{"formula": "CaO2STi", "sg": "P3m1", "xc": "PBE", "elastic stiffness constant C13 [GPa]": 78.48, "elastic stiffness constant C33 [GPa]": 180.3, "elastic stiffness constant C44 [GPa]": 69.30, "Poisson's ratio (Voigt–Reuss–Hill average)": 0.329, "vL (polycrystal) [km s⁻¹]": 6.930, "vt (polycrystal) [km s⁻¹]": 3.501}
{"formula": "L12 Ag3Mg", "case": "+1.5% equibiaxial strain in (001)", "xc": "optB88-vdW", "atomic volume [A^3/atom]": 18, "experimental value": "unstrained Ag3Mg (Pm-3m): volume = 17.34 Å³/atom (diffraction)"}
{"formula": "GeO6Si2", "sg": "C222", "case": "-1.5% equibiaxial strain in (001)", "xc": "PBEsol", "a [angstrom]": 5.066, "b-axis lattice constant [angstrom]": 8.913, "lattice constant c [angstrom]": 5.773, "density [g cm⁻³]": 2.864, "avg. NN distance rNN [angstrom]": 1.627, "shortest O–neighbor distance in the first coordination shell [angstrom]": 1.611}
{"formula": "Ge2HfO8Zr", "sg": "I-4", "case": "+1% equibiaxial strain in (001)", "xc": "PBE", "εzz (z normal to the (001) plane) [%]": -0.813}
{"formula": "SiSn", "sg": "P6_3mc", "xc": "MS2", "atomic volume [A^3/atom]": 27}
{"formula": "FePt", "sg": "Pm-3m", "xc": "PBE", "remark": "not the ground state", "atomic volume [A^3/atom]": 14, "experimental value": "FePt (P4/mmm): volume = 13.80 Å³/atom (diffraction)"}
{"formula": "Sb2Sc2SeTe5", "sg": "Pm", "xc": "PBE+D3(BJ)", "ΔHf [eV per atom]": -0.7}
{"formula": "C2HfZr", "sg": "R-3m", "case": "-3.6% equibiaxial strain in (0001)", "xc": "r2SCAN", "density of states N(E) averaged over approximately EF ± 0.2 eV [states/eV per atom]": 0.127}
{"formula": "SeSn", "sg": "Cmcm", "case": "-0.5% uniaxial deformation along [100]", "xc": "optB88-vdW", "harmonic mean of the directional hole effective masses [m_e]": 0.123, "experimental value": "unstrained SeSn (orthorhombic, distorted NaCl, Pnma): hole mass = 0.15 m_e"}
{"formula": "In2GaAlSe6", "sg": "Cm", "xc": "MACE-MPA-0+D3(BJ) (machine-learned potential)", "G_VRH [GPa]": 18.57, "Young's modulus E in the Hill approximation [GPa]": 49.72, "Poisson's ratio (Voigt–Reuss–Hill average)": 0.339, "vL (polycrystal) [km s⁻¹]": 3.730, "vt (polycrystal) [km s⁻¹]": 1.842, "Debye temperature from elastic wave velocities [K]": 212.6}
{"formula": "Pb2TiTaO6", "sg": "P4/mmm", "xc": "MACE-MPA-0 (machine-learned potential)", "G_VRH [GPa]": 70.28, "Young's modulus E in the Hill approximation [GPa]": 183.6, "elastic stiffness constant C11 [GPa]": 278.4, "elastic stiffness constant C12 [GPa]": 112.9, "elastic stiffness constant C13 [GPa]": 104.7, "elastic stiffness constant C33 [GPa]": 228.7}
{"formula": "O3PbTi", "sg": "Amm2", "xc": "PBE", "calculated bandgap [eV]": 2.2}
{"formula": "C2NbTa", "sg": "P4/mmm", "xc": "PET-OMAD-S (machine-learned potential)", "remark": "without LO-TO splitting", "top zone-centre optical mode [cm-1]": 606}
{"formula": "TiNb2MoN4", "sg": "P3m1", "xc": "r2SCAN", "density of states N(E) averaged over approximately EF ± 0.2 eV [states/eV per atom]": 0.371}
{"formula": "GeHfSi3Ti3", "sg": "Pm", "xc": "WC", "density of states N(E) averaged over approximately EF ± 0.2 eV [states/eV per atom]": 0.301}
{"formula": "AsIn4P3", "sg": "Cm", "xc": "r²SCAN+D3(BJ)", "min. optical phonon freq. at Γ (imag. as negative) [cm-1]": 49.60}
{"formula": "Ga2PSb", "sg": "Cm", "xc": "PBE", "calculated bandgap [eV]": 0.0}
{"formula": "MnHfO2Br2", "sg": "Pmm2", "case": "+2.4% uniaxial strain along [010]", "xc": "vdW-DF-C09", "maximum atom-resolved spin moment [μB]": 4.484}
{"formula": "Al3As2Sb", "sg": "I-4m2", "case": "-1% equibiaxial strain in (001)", "xc": "r2SCAN", "atomic volume [A^3/atom]": 25}
{"formula": "GeO2", "sg": "Pccn", "xc": "r2SCAN", "electron effective mass m* [m_e]": 0.40}
{"formula": "Cd2Mg5O7", "sg": "C2/m", "xc": "PBEsol", "density [g cm⁻³]": 5.161, "avg. NN distance rNN [angstrom]": 2.095, "a [angstrom]": 9.830, "b-axis lattice constant [angstrom]": 4.395, "lattice constant c [angstrom]": 6.898, "∠(a, c) of the conventional cell [degrees]": 98.22}
{"formula": "body-centered cubic Sr", "xc": "PBE", "density of states N(E) averaged over approximately EF ± 0.2 eV [states/eV per atom]": 1.293, "bulk resistivity × MFP, directional mean [10⁻¹⁶ Ω m²]": 32.12}
{"formula": "InTe", "sg": "I4/mcm", "xc": "PET-MAD-S 1.6 (machine-learned potential)", "ΔHf [eV per atom]": -0.4, "experimental value": "formation enthalpy = -17.2 kcal/mol (298 K)"}
{"formula": "L12 AlPt3", "xc": "PBEsol", "atomic volume [A^3/atom]": 15}